Calculated properties

LaRu2SiAs (I4mm) was studied in PET-OMAD-S (machine-learned potential), where its formation energy from the elements equals -0.85 eV/atom.
LuScCu2O2Se2 (P4mm, tetragonal) was studied in DFT-PBEsol, where its C33 equals 129.0 GPa, its C44 equals 17.55 GPa, its ν_VRH equals 0.343, its speed of sound (longitudinal, polycrystalline) equals 4.397 km s⁻¹, its polycrystalline transverse sound velocity equals 2.151 km s⁻¹ and its ΘD (elastic) equals 292.3 K.
Ti2MoWGe4Si4 (C222, orthorhombic) was studied in PET-OMat-S (machine-learned potential), where its formation energy from the elements equals -0.32 eV/atom.
Within MS-B86bl, MoPt2Cu (P4/mmm, tetragonal) is found to have a volume per atom of 14.1 Å³/atom.
Within SevenNet-l3i5 (machine-learned potential), Hg2Zn3S5 (R3m, rhombohedral) (-1% uniaxial strain along [11-20]) (remark: without LO-TO splitting) is found to have a top zone-centre optical mode of 315 cm-1.
Within BEEF-vdW, Sc2O (P63mc, hexagonal) is found to have a formation energy from the elements of -1.94 eV/atom.
Within vdW-DF-cx, Pb2IrO3 (Immm, orthorhombic) is found to have a mean density of states in a window of roughly ±0.2 eV centred on EF of 0.292 states/eV per atom.
LiTl2AlF6 (Fm-3m) was studied in hybrid DFT (HSE06), where its calculated bandgap energy equals 5.60 eV.
Within MS-B86bl, Sr6Al4As5P3 (P1, triclinic) is found to have a CBM effective mass of 0.68 m_e.
Within DFT-PBEsol, Sc2SbS (R-3m) is found to have a lowest q = 0 optical phonon frequency ν_opt (minus sign if imaginary) of 165.8 cm-1, a ρph(300 K) in the ab plane of 29.65 μΩ·cm, a c-axis electron-phonon resistivity at 300 K of 70.09 μΩ·cm, a λe-ph of 0.429 and an electron mean free path λ (300 K) of 4.742 nm.
MgYAlSn2 (P3m1) was studied in HSE03, where its C33 equals 95.22 GPa, its C44 equals 33.70 GPa, its ν_VRH equals 0.264, its speed of sound (longitudinal, polycrystalline) equals 4.529 km s⁻¹, its polycrystalline transverse sound velocity equals 2.563 km s⁻¹ and its ΘD (elastic) equals 285.8 K.
SrMg4Sc (F-43m, cubic) (+0.8% uniaxial strain along [110]) was studied in WC, where its volume per atom equals 26.4 Å³/atom.
Within DFT (r2SCAN), CuBS2 (I-42d, tetragonal) is found to have a lattice parameter a of 4.987 angstrom, a c-axis length of 9.043 angstrom, a ρ_calc of 4.089 g/cm³, a mean NN distance of 2.027 angstrom, a shortest S nearest-neighbour distance of 1.949 angstrom and a longest center-to-vertex distance in the S coordination polyhedron of 1.949 angstrom. In the lab, CuBS2 (I-42d) shows a = 5.044, c = 8.947 Å (powder X-ray diffraction).
4H-gallium selenide (+2% uniaxial strain along [11-20]) was studied in rVV10, where its lowest q = 0 optical phonon frequency ν_opt (minus sign if imaginary) equals 11.89 cm-1.
Within WC, VNbP2 (P-3m1, trigonal) is found to have a calculated bandgap energy of 0.00 eV.
SnP3 (tin triphosphide) (Pmm2, orthorhombic) was studied in DFT-PBEsol (remark: without LO-TO splitting), where its top zone-centre optical mode equals 331 cm-1.
YNaSSe (Cmmm, orthorhombic) was studied in MACE-MPA-0 (machine-learned potential), where its volume per atom equals 24.3 Å³/atom.
Within LDA (VWN), NbNi2 (Immm) (+3.6% biaxial strain in the (001) plane) is found to have a calculated bandgap energy of 0.00 eV.
Within Stillinger-Weber (force field), zinc-blende ZnTe (+0.75% biaxial strain in the (111) plane) is found to have a volume per atom of 28.6 Å³/atom. In experiments on unstrained ZnTe (F-43m), the volume is 28.22 Å³/atom (diffraction).
Within DFT (r2SCAN), Zr6AuGa (Pm-3, cubic) is found to have an intrinsic resistivity at 300 K of 54.7 μΩ·cm.
Within DFT (r2SCAN), Mg3ZnO4 (Pmm2) is found to have a lattice parameter a of 3.479 angstrom, a b of 4.220 angstrom, a c-axis length of 6.020 angstrom, a ρ_calc of 3.801 g/cm³, a mean NN distance of 2.002 angstrom and a shortest Mg nearest-neighbour distance of 1.993 angstrom.
Within DFT (r2SCAN), CuCrSe2 (copper chromium diselenide) (R3m, rhombohedral) (at 5 GPa) (remark: without LO-TO splitting) is found to have a top zone-centre optical mode of 308 cm-1.
CaYSe2 (P4/mmm, tetragonal) was studied in PET-OMAD-S (machine-learned potential), where its formation energy from the elements equals -1.93 eV/atom.
MgGa2SnO6 (P-3m1, trigonal) was studied in SOGGA11, where its CBM effective mass equals 0.38 m_e.
Within DFT (r2SCAN), Sn7Se2Te5 (C2/m, monoclinic) is found to have a shortest Se nearest-neighbour distance of 3.021 angstrom and a longest center-to-vertex distance in the Se coordination polyhedron of 3.213 angstrom.
Within DFT (r2SCAN), Sc2AsTe (P63/mmc, hexagonal) (remark: without LO-TO splitting) is found to have a top zone-centre optical mode of 264 cm-1.
Within hybrid DFT (HSE06), Zr2Fe2Al (C2/m) is found to have a volume per atom of 16.0 Å³/atom.
Within DFT-PBEsol, B2Al4P5As (P3m1, trigonal) (+1.5% biaxial strain in the (0001) plane) (remark: without LO-TO splitting) is found to have a top zone-centre optical mode of 705 cm-1.
Within DFT (r2SCAN), Au4Sc (I4/m, tetragonal) is found to have a ρ_calc of 15.62 g/cm³, a mean NN distance of 2.887 angstrom, a lattice parameter a of 6.604 angstrom, a c-axis length of 4.061 angstrom and an average of the 12 shortest interatomic distances from the Au site of 2.928 angstrom.
Within DFT (r2SCAN), C40 chromium disilicide (-3% biaxial strain in the (0001) plane) is found to have a lowest q = 0 optical phonon frequency ν_opt (minus sign if imaginary) of 214.2 cm-1.
Within DFT (r2SCAN), YPb2 (Cmcm, orthorhombic) (remark: without LO-TO splitting) is found to have a top zone-centre optical mode of 150 cm-1.
Within DFT-PBEsol, ScNbO4 (scandium niobate) (C2/c, monoclinic) (on the lattice of LuNbO4) is found to have a static relative permittivity of 39.9.